Compound & Space group & Case & Theory & Remark & Volume [Å³/atom] & observed \\
\hline
trigonal RbIrS$_2$ & P$\bar{3}$m1, no. 164 & - & DFT-LDA & - & 20.4 & - \\
tetragonal AgCuAl$_2$S$_4$ & I$\bar{4}$2m, no. 121 & at 20 GPa & PET-MAD-S 1.6 (machine-learned potential) & - & 16.6 & - \\
monoclinic SnWSSe$_3$ & Pm, no. 6 & - & r²SCAN+rVV10 & - & 23.8 & - \\
trigonal Ga$_5$Al$_3$TeSe$_7$ & P3m1, no. 156 & -1.5% biaxial strain in the (0001) plane & rev-vdW-DF2 & - & 25.2 & - \\
tetragonal CaAl$_2$S$_4$ & I422, no. 97 & - & PET-OMAD-S (machine-learned potential) & - & 21.2 & - \\
tetragonal Pt$_{12}$In$_2$AlGa & I4/mmm, no. 139 & - & SevenNet-l3i5 (machine-learned potential) & - & 15.9 & - \\
rhombohedral CdHfF$_6$ & R$\bar{3}$, no. 148 & at 6 GPa & mBEEF & - & 13.5 & - \\
cubic Sr$_4$Ga$_6$O$_{12}$S & I$\bar{4}$3m, no. 217 & +2.25% biaxial strain in the (001) plane & PET-OMat-S (machine-learned potential) & - & 19.3 & - \\
orthorhombic Na$_4$C$_4$P$_3$N & Fmm2, no. 42 & C2 order & DFT (PBEsol) & - & 20.6 & - \\
PdS & P63/mmc & -2% biaxial strain in the (0001) plane & DFT (PBEsol) & - & 15.5 & unstrained PdS (P42/m): volume = 17.08 Å³/atom (diffraction) \\
rhombohedral ZnIn$_2$GeO$_6$ & R3, no. 146 & - & DFT-LDA & - & 11.0 & - \\
monoclinic Sr$_2$ZrBiO$_6$ & P2$_1$/c, no. 14 & - & DFT (PBEsol) & - & 14.6 & - \\
cubic Mn$_3$Ge & Pm$\bar{3}$m, no. 221 & spins 120° order & DFT-LDA & - & 11.6 & - \\
monoclinic Sc$_3$InGa$_2$Al$_4$P$_{10}$ & C2, no. 5 & - & r2SCAN meta-GGA & - & 22.5 & - \\
cubic Mg$_2$Sc$_6$O & Fm$\bar{3}$m, no. 225 & -2.4% biaxial strain in the (001) plane & DFT (PBEsol) & - & 19.7 & - \\
trigonal SrMgAg$_2$Ga$_2$ & P$\bar{3}$m1, no. 164 & - & r2SCAN meta-GGA & - & 21.9 & - \\
orthorhombic CuMgSe$_2$ & Cmc2$_1$, no. 36 & - & PET-OMat-S (machine-learned potential) & - & 22.3 & - \\
tetragonal Mn$_2$Fe$_5$Pt & P4mm, no. 99 & - & vdW-DF2 & - & 12.9 & - \\
trigonal Co$_3$CuInSb & P3m1, no. 156 & - & AM05 & - & 13.2 & - \\
orthorhombic TiTaCo$_4$Pt$_2$ & Pmm2, no. 25 & - & r2SCAN meta-GGA & doubtful & 13.0 & - \\
tetragonal LaAuGa$_6$ & P4/mmm, no. 123 & +1.5% biaxial strain in the (001) plane & DFT (PBEsol) & - & 19.8 & - \\
rhombohedral ScInSe$_2$ & R$\bar{3}$m, no. 166 & - & HSE06 hybrid DFT & - & 25.6 & - \\
tetragonal HfTiIr$_4$Zn$_2$ & I$\bar{4}$m2, no. 119 & +1.6% biaxial strain in the (001) plane & r2SCAN meta-GGA & - & 15.0 & - \\
monoclinic AuSi$_4$Sb$_2$ & C2/m, no. 12 & -1% biaxial strain in the (001) plane & PET-OMAD-S (machine-learned potential) & - & 20.8 & - \\